DFT results

Ti3VC2Si2 (space group Pm) was studied in HSEsol+SOC, where its cell volume per atom equals 12.1 Å³/atom.
As measured, SiP2 (Pa-3) has a volume of 15.28 Å³/atom (diffraction). Within HSE12s, cubic SiP2 is found to have a cell volume per atom of 15.3 Å³/atom.
Within rVV10, MoMn2Al (space group Fm-3m) (-1.5% biaxial strain in the (001) plane) is found to have a cell volume per atom of 12.7 Å³/atom.
Within PET-OMat-S (machine-learned potential), Na2TlBiI6 (space group R3) is found to have a cell volume per atom of 43.9 Å³/atom.